formula, symmetry, system, measured, functional, volume [Å³/atom]
orthorhombic YAlO3 (yttrium orthoaluminate), #74, -0.75% uniaxial strain along [100], unstrained YAlO3 (P63/mmc): volume = 12.34 Å³/atom (diffraction), PET-OMAD-S (machine-learned potential), 10.0
tetragonal KNiPS4, #136, +1% biaxial strain in the (001) plane, -, DFT-PBEsol, 26.4
trigonal Cd2SeTe, #156, -0.5% biaxial strain in the (11-20) plane, -, PET-MAD-S 1.6 (machine-learned potential), 31.9
hexagonal SnSiC2, #186, -, -, revPBE+D3, 13.2
monoclinic HfS3 (hafnium trisulfide), #11, -2% uniaxial strain along [001], -, PBE+D3(BJ), 19.6
rhombohedral Sb, R-3m, -, volume = 30.14 Å³/atom (diffraction), PBE+D3(BJ), 30.3
rhombohedral TiTaC2, #166, -, -, PET-OMAD-S (machine-learned potential), 10.4
hexagonal La5Pb3, #193, -, -, PBE+D3(BJ), 34.5
trigonal Sn3N4 (tin(IV) nitride), #159, -, -, DFT-PBEsol, 16.9
LaYAl2O6, I-42m, at 4.5 GPa, -, MACE-MPA-0 (machine-learned potential), 10.6
monoclinic ZrTiTa2Ir4Si4, #6, -, -, PET-OMAD-S (machine-learned potential), 14.8
rhombohedral Si7Ge3Sn4, #160, at 3 GPa, -, MACE-MPA-0 (machine-learned potential), 23.9